{"compound": "TaPd₅Te₂", "space_group": "I4/mmm, no. 139", "method": "DFT (r2SCAN)", "bulk modulus [GPa]": 44}
{"compound": "cupric nitrate", "space_group": "Pmc2₁, no. 26", "method": "r2SCAN+U+rVV10", "volume [Å³/atom]": 13.3, "measured": "Cu(NO3)2 (Pmn21): volume = 12.92 Å³/atom (diffraction)"}
{"compound": "Sr₃Cu₂Mo₄O₁₆", "space_group": "P1̄, no. 2", "system": "(001)-oriented surface, on: cation", "method": "r2SCAN+U", "adsorption energy of CO on a metal or metalloid ion [eV]": -1.21, "adsorption energy of H2O on a metal or metalloid ion [eV]": -0.77, "adsorption energy of CO on a metal or metalloid ion less that of H2O [eV]": -0.44}
{"compound": "CsCeZnSe₂S", "space_group": "Cmcm, no. 63", "system": "elements: metals", "method": "DFT (r2SCAN)", "energy of the cheapest swap of two unlike atoms [eV]": 1.92}
{"compound": "ErNiSi", "space_group": "Pnma, no. 62", "method": "r2SCAN, with faces that a learned potential relaxed and DFT didn't", "formation energy of a 5 nm particle, from slabs that a learned potential relaxed and DFT didn't [eV per atom]": -0.653}
{"compound": "Ni₂Pd₃", "space_group": "C2/c, no. 15", "system": "(100)-oriented surface", "method": "DFT (r2SCAN)", "surface energy [J/m2]": 1.55}
{"compound": "VAl₁₄", "space_group": "P4₂/mnm, no. 136", "method": "DFT (r2SCAN)", "theoretical band gap [eV]": 0.00}
{"compound": "Sr₃₉LaCu₁₅HgO₆₄", "space_group": "P1, no. 1", "method": "r2SCAN+U", "volume [Å³/atom]": 14.3}